Computed values

zinc-blende CdTe [F-43m] was studied in r2SCAN+D4, where its maximum Gamma-point phonon wavenumber with the LO-TO correction equals 165 1/cm and its long-wavelength LO phonon frequency ω_LO equals 165 1/cm. Experiment gives CdTe (F-43m) a zone-centre LO phonon of 168 cm⁻¹ (zincblende, 300 K, FIR reflectivity and Raman). hexagonal CrH [P6₃/mmc, No. 194] was studied in DFT-LDA, where its second-order elastic constant C33 equals 534 GPa, its second-order elastic constant C44 equals 216 GPa and its second-order elastic constant C66 equals 150 GPa. sillenite-type Bi₁₂GeO₂₀ (geometry optimized with r2SCAN) was studied in r2SCAN with independent particles and r2SCAN's gap, at 589 nm, where its refractive index equals 2.56 and its Δn equals 0.000. Experimentally, it has a refractive index of 2.55. Cu₃KS₂ [C2/m, No. 12] was studied in MS2, where its enthalpy of formation equals -0.45 eV atom⁻¹. Within HSE06 hybrid DFT, wurtzite-stannite CdCu₂SiS₄ is found to have a computed E_g^dir of 2.34 eV. Experiment gives it a band gap of 2.45 eV (orthorhombic). Within vdW-DF3-opt2, D03 Mn₃Si is found to have a cell volume per atom of 10.9 A^3/atom. When Mn3Si (Fm-3m) is measured, the volume is 11.67 Å³/atom (diffraction). Within vdW-DF2, Nb₂CAs MAX phase (remark: without LO-TO splitting) is found to have a highest optical phonon frequency at Γ of 534 1/cm. B1 LiCl was studied in BLYP, where its compressional wave velocity v_p equals 5.08 km/s, its shear sound velocity equals 2.88 km/s and its T_D equals 358 K. As measured, it has a longitudinal speed of sound of 5.26 km/s (298 K), a transverse speed of sound of 3.046 km/s (rock salt, 295 K, Hill average of single-crystal constants, ultrasonic pulse) and a Debye temperature of 422 K (calorimetric, low-temperature limit). perite (BiPbO₂Cl) was studied in r2SCAN meta-GGA, where its lattice parameter a equals 5.653 Å, its unit-cell edge length b equals 12.504 Å and its lattice constant c equals 5.596 Å. As measured, BiPbO2Cl (Cmcm) has a = 5.627, b = 12.425, c = 5.575 Å (diffraction, on the paper's own axes). Within DFT (PBE), wurtzite CdS [P63mc] (remark: without LO-TO splitting) is found to have a highest optical phonon frequency at Γ of 280 1/cm. Experimentally, CdS (F-43m) has a highest zone-centre phonon of 246 cm⁻¹ (film, 4.1 nm, 100 K, in situ resonant Raman). BiTlS₂ [R3̄m, No. 166] was studied in revTPSS, where its enthalpy of formation equals -0.42 eV atom⁻¹. Within r2SCAN0, zincblende MgS (geometry optimized with r2SCAN) is found to have a computed E_g^dir of 5.60 eV. D022 Al₃Ta was studied in rVV10, where its lattice parameter a equals 3.862 Å and its lattice constant c equals 8.582 Å. Experiment gives Al3Ta (I4/mmm) a = 3.84 Å (tI8). rock-salt AgCl [Fm-3m] was studied in AM05, where its compressional wave velocity v_p equals 3.22 km/s, its shear sound velocity equals 1.12 km/s and its T_D equals 138 K. Experimentally, AgCl (Fm-3m) has a longitudinal speed of sound of 3.114 km/s (rock salt, 295 K, Hill average of single-crystal elastic constants, ultrasonic pulse), a transverse speed of sound of 1.194 km/s (rock salt, 295 K, Hill average of single-crystal elastic constants, ultrasonic pulse) and a Debye temperature of 183 K. Ba2ZrS4 [I4/mmm] was studied in r2SCAN meta-GGA, where its enthalpy of formation equals -2.22 eV atom⁻¹. MnBi₂Te₄ [R3̄m, No. 166] was studied in revTPSS, where its cell volume per atom equals 31.7 A^3/atom. As measured, it has a volume of 31.69 Å³/atom (diffraction).